Calculated properties

Crystal; Space group; System; Theory; Result; lab value
Sn4SSe7; P3m1; I substituting for Se (site 5 of 7), 1 in 21; PBE+D3(BJ); "a 3.839 angstrom; c-axis lattice parameter 24.21 angstrom; average of the 3 shortest interatomic distances from the doping site 3.079 angstrom; per-atom volume change ΔV/V0 2.342 %"; -
Au3CuIn2; P4mm; -; DFT-PBEsol; "a 3.521 angstrom; c-axis lattice parameter 8.571 angstrom; ρ 13.82 g/cm³; average nearest-neighbor distance 2.766 angstrom; minimum distance between any two atoms 2.693 angstrom"; -
GaB6As; C2; -; DFT-r2SCAN; "a 10.51 angstrom; b 12.92 angstrom; c-axis lattice parameter 6.270 angstrom"; -
Ga₃BP₃Sb; Pmm2; -; DFT (LDA); "a 3.722 angstrom; b 3.771 angstrom; c-axis lattice parameter 10.84 angstrom"; -
WTaS2Se2; P-6m2; -; PBE+D3(BJ); "a 3.290 angstrom; c-axis lattice parameter 12.33 angstrom"; -
CuPt-ordered InGaP2; R3m; -; DFT-r2SCAN; "a 4.013 angstrom; c-axis lattice parameter 19.75 angstrom; ρ 4.459 g/cm³; average nearest-neighbor distance 2.409 angstrom; minimum distance between any two atoms 2.352 angstrom"; -
Al2NP; R-3m; C substituting for N, 1 in 7; DFT-PBEsol; "a 3.130 angstrom; c-axis lattice parameter 16.68 angstrom; average of the 6 shortest interatomic distances from the doping site 2.111 angstrom; per-atom volume change ΔV/V0 -0.050 %"; -
Ba2HfZrO6; P4/mmm; F substituting for O (next to 2 Hf), 1 in 18; DFT-PBEsol; "a 5.902 angstrom; c-axis lattice parameter 4.194 angstrom; average of the 2 shortest interatomic distances from the doping site 2.215 angstrom; per-atom volume change ΔV/V0 0.555 %"; -
ScInAl₂O₆; R3; Cd_Al (site 1 of 2), 1 in 8; DFT-PBE; "a 5.212 angstrom; c-axis lattice parameter 13.78 angstrom; average of the 6 shortest interatomic distances from the doping site 2.237 angstrom; per-atom volume change ΔV/V0 4.899 %"; -
MnP-type CrP; Pnma; -; DFT-PBEsol; "a 5.280 angstrom; b 3.018 angstrom; c-axis lattice parameter 5.890 angstrom; ρ 5.872 g/cm³; average nearest-neighbor distance 2.283 angstrom; minimum distance between any two atoms 2.283 angstrom"; a = 5.36, b = 3.11, c = 6.02 Å (on the paper's own axes), density 5.46 g/cm³ (MnP type, powder, direct density measurement)
Ba₂LaCu₂TlO₇; Pmm2; -; DFT-PBEsol; "a 3.881 angstrom; b 12.51 angstrom; c-axis lattice parameter 3.908 angstrom"; -
zinc blende ZnS; F4̄3m; As_S, 1 in 16; DFT-r2SCAN; "a 5.405 angstrom; average of the 4 shortest interatomic distances from the doping site 2.379 angstrom; per-atom volume change ΔV/V0 0.980 %"; -
Be4TeO7; F-43m; -; DFT-PBEsol; a 7.605 angstrom; a = 7.577 Å (cubic, neutron powder diffraction)
D019 MoCo₃; -; Fe_Co, 1 in 18; DFT-PBE; "a 5.102 angstrom; c-axis lattice parameter 4.085 angstrom; average of the 12 shortest interatomic distances from the doping site 2.528 angstrom; per-atom volume change ΔV/V0 0.046 %"; -
alpha-SnSe; Pnma; -; rev-vdW-DF2; "a 11.70 angstrom; b 4.196 angstrom; c-axis lattice parameter 4.475 angstrom; ρ 5.976 g/cm³; average nearest-neighbor distance 2.779 angstrom; mean interlayer spacing ⟨d⟩ 5.850 angstrom"; a = 11.501, b = 4.153, c = 4.445 Å (orthorhombic Pnma layered, 295 K, earlier experimental crystal structure, on the paper's own axes), density 6.13 g/cm³
NbWC; P3m1; Mo_W, 1 in 9; DFT-PBEsol; "a 3.080 angstrom; c-axis lattice parameter 4.755 angstrom; average of the 3 shortest interatomic distances from the doping site 2.115 angstrom; per-atom volume change ΔV/V0 0.001 %"; -
orthorhombic PtSi; Pnma; -; DFT-PBEsol; "a 5.585 angstrom; b 3.607 angstrom; c-axis lattice parameter 5.913 angstrom"; a = 5.61, b = 3.6, c = 5.95 Å (powder, X-ray diffraction, on the paper's own axes)
Ge₄N₄OS; Cm; -; DFT (LDA); "a 5.714 angstrom; b 9.858 angstrom; c-axis lattice parameter 5.083 angstrom"; -
TaNb₂C₃; I4/mmm; -; DFT-PBEsol; "a 3.141 angstrom; c-axis lattice parameter 13.34 angstrom; ρ 10.16 g/cm³; average nearest-neighbor distance 2.209 angstrom; minimum distance between any two atoms 2.205 angstrom"; -
HfZr₂N₃; P3̄m1; Na_Hf, 25% Na; DFT-PBE; "a 3.249 angstrom; c-axis lattice parameter 16.09 angstrom; average of the 6 shortest interatomic distances from the doping site 2.583 angstrom; per-atom volume change ΔV/V0 2.214 %"; -
rock-salt TlBr; Fm-3m; -; DFT-PBEsol; a 6.550 angstrom; TlBr (Fm-3m): a = 6.56 Å (film)
3R-Nb₂CS₂; -; -; PBE+D3(BJ); "a 3.251 angstrom; c-axis lattice parameter 24.98 angstrom; ρ 5.707 g/cm³; average nearest-neighbor distance 2.327 angstrom; mean interlayer spacing ⟨d⟩ 8.327 angstrom"; a = 3.274, c = 25.465 Å (diffraction)
ordered Ge₀.₅Si₀.₅O₂; Pmn2₁; -; DFT-PBEsol; "a 2.785 angstrom; b 8.649 angstrom; c-axis lattice parameter 4.301 angstrom; ρ 5.281 g/cm³; average nearest-neighbor distance 1.814 angstrom; mean nearest-neighbour (NN) distance of germanium for a coordination number of 6 1.878 angstrom"; -
NbW4; R-3m; Ta substituting for Nb, 14.3% Ta; DFT-PBE; "a 4.529 angstrom; c-axis lattice parameter 13.90 angstrom; average of the 8 shortest interatomic distances from the doping site 2.786 angstrom; per-atom volume change ΔV/V0 0.067 %"; -